crystal & space group & system & method & remark & result & experiment \\
\hline
tetragonal La9Ga4 & I4/m & - & PBEsol & - & frequency of the lowest Γ-point optical mode (negative values denote imaginary frequencies) 33.44 cm⁻¹ & - \\
NbRh2Al & - & (110) film, about 8 Å thick, with Ga for the outermost Al & HSE06 & - & calculated energy gap 0.00 eV & - \\
rhombohedral NaICl2 & R-3m & - & evGW0@r2SCAN & - & calculated largest energy gap near the Fermi level 4.534 eV; calculated E_LUMO − E_HOMO 4.534 eV & - \\
alpha-manganese(II) molybdate & C2/m & - & DD-r2SCANH & not the ground state & calculated largest energy gap near the Fermi level 3.667 eV; calculated E_LUMO − E_HOMO 3.667 eV; largest atomic spin magnetic moment 4.364 μB & - \\
tetragonal Ta5Mo4Ni & P4/mmm & - & BEEF-vdW & - & calculated energy gap 0.00 eV & - \\
trigonal Cd2HgSe2Te & P3m1 & tellurium-site sulfur (STe), 1 out of 4 & r²SCAN & - & unit-cell edge length a 4.406 Å; lattice parameter c 10.77 Å; ⟨d⟩ from the doped site to its 4 NNs 2.584 Å; relative change in mean atomic volume -2.708 % & - \\
tetragonal Ta2AuAl & P4/mmm & (110) facet, 8.1 Å slab & BEEF-vdW & - & surface energy per unit area 2.09 J/m² & - \\
monoclinic Li2BiSbTe4 & P2/m & antimony-site silicon (SiSb), 1 out of 4 & HSE06 & - & calculated largest energy gap near the Fermi level 0.920 eV; calculated E_LUMO − E_HOMO 0.000 eV & - \\
tetragonal HfTiMoNi & P4mm & neutral nickel vacancy (VNi), 32-atom simulation cell, with respect to the elemental phases & optPBE-vdW & doubtful: it includes the strain energy of another functional's geometry & formation enthalpy 1.92 eV & - \\
cubic MoMnAs & F-43m & (110) facet, 5.9 Å slab & r²SCAN & doubtful & largest atomic spin magnetic moment 3.236 μB & - \\
tetragonal VMoRu & P4/nmm & vanadium-site chromium (Cr_{V}), 1 out of 8 & r²SCAN & - & unit-cell edge length a 3.027 Å; lattice parameter c 9.266 Å; ⟨d⟩ from the doped site to its 8 NNs 2.571 Å; relative change in mean atomic volume -0.364 % & - \\
monoclinic PtCoMn4 & P21/m & - & PET-OMat-S (machine-learned potential) & - & Debye temperature (elastic) 371.2 K & - \\
orthorhombic Bi2Se2Te & Immm & - & r²SCAN & - & cell volume per atom 34.7 Å^3/atom & Bi2Se2Te (R-3m): volume = 29.43 Å³/atom (diffraction) \\
tetragonal TiW7 & P-4m2 & titanium-site niobium (NbTi), 1 out of 4 & r²SCAN & - & unit-cell edge length a 5.069 Å; lattice parameter c 5.033 Å; ⟨d⟩ from the doped site to its 14 NNs 2.949 Å; relative change in mean atomic volume 0.399 % & - \\
hexagonal Tl3PO4 (thallium(I) orthophosphate) & P63 & phosphorus-site tin (SnP), 1 out of 4 & PBEsol & - & calculated largest energy gap near the Fermi level 2.328 eV; calculated E_LUMO − E_HOMO 0.000 eV & - \\
monoclinic Cu2CdGeSe3Te & Cm & tellurium-site phosphorus (PTe), 1 out of 4 & r2SCAN+D3(BJ)-ATM & - & calculated largest energy gap near the Fermi level 0.205 eV; calculated E_LUMO − E_HOMO 0.000 eV & - \\